Simulation summary

r2SCAN run on KCdCO₃F in P-6c2, neutral Vac_F, simulation box of 42 atoms finished: average outward breathing displacement of the defect's nearest neighbours = -0.139 angstrom, maximum host-atom displacement = 0.139 angstrom
PBEsol run on Cu3Au-type VIr₃, In_Ir, substitution level 1/24 finished: length of lattice vector a = 3.810 angstrom, ⟨d⟩ from the doped site to its 12 NNs = 2.766 angstrom, volume change per atom = 1.278 %
HSE06+D3(BJ) run on GaPSe₄ in P-42c, Sb_Se, substitution level 1/32 (remark: doubtful: it includes the strain energy of another functional's geometry) finished: energy of substitution = 1.7 eV
r2SCAN run on Au₂SiO₃ in Cc finished: onset energy of strong light absorption (abs. coeff. 10/μm) = 3.051 eV, reflectance at 589 nm = 18.16 %, real part of the complex refractive index at 589 nm = 2.482, extinction coefficient κ (λ = 589 nm) = 0.086, real part of the complex refractive index at 193 nm = 1.922, extinction coefficient κ (λ = 193 nm) = 1.022
PBEsol run on SnSi₂N₄ in P2₁/m finished: K0 = 194 GPa
PBEsol run on Y2RhGa6 in P-3, neutral N interstitial, 27-atom cell finished: electronic density of states near the Fermi level (within about 0.4 eV) = 0.418 states/eV per atom
r2SCAN run on (110)-oriented Mg₃Sc₄Al surface in P4/mmm, 12.3 Å thin film finished: nearest-neighbor distance averaged over all atoms = 3.016 angstrom, distance between the top and bottom atomic planes of the slab = 10.29 angstrom, shortest nearest-neighbor distance = 2.902 angstrom
r2SCAN run on gamma-Ba₄Ta₂O₉ in P6₃/m, Na_Ba (site 2 of 3), substitution level 1/8 finished: energy of substitution = 3.9 eV
MACE-MPA-0 (machine-learned potential) run on NiZnGa in P42/mmc, neutral Zn-on-Ni antisite, 24-atom cell, from the pure elements finished: E_f = 1.4 eV
SCAN0 run on β′-MoO₃, Rh_Mo (site 2 of 2), substitution level 1/8 finished: computed widest gap in the density of states around EF = 2.114 eV, computed energy gap between occupied and unoccupied states = 2.114 eV, total spin magnetic moment of the cell = 3 μ_B, maximum local spin moment = 0.902 μ_B [experimental value: undoped MoO3 (orthorhombic layered, Pnma): band gap 3.0 eV]
HSE06 run on Zn3S2Se in P-4m2, Br substituting for S (site 2 of 2), 1 in 16 (remark: doubtful: it includes the strain energy of another functional's geometry) finished: energy of substitution = 2.3 eV
HSE06 run on MgGaAlS3Se in Cm finished: 50th-percentile optical transition energy = 7.499 eV
MACE-MPA-0+D3(BJ) (machine-learned potential) run on Cd₆SSe₃Te₂ in Pm, neutral Se_Te (site 1 of 2), 24-atom supercell, referenced to the pure elements finished: E_f = -0.5 eV
PBEsol run on Ca₂Ni₃GaSi₄ in P-4m2, Sc_Ca, substitution level 1/8 finished: energy of substitution = -0.6 eV
PBEsol run on merenskyite (PdTe₂), Ni_Pd, substitution level 1/9 finished: electronic density of states near the Fermi level (within about 0.4 eV) = 0.447 states/eV per atom
PBEsol run on (100)-oriented TiW₂Mn surface in P4/nmm, 4.3 Å thin film finished: spin polarization near the Fermi level = -11.99 %, maximum local spin moment = 0.947 μ_B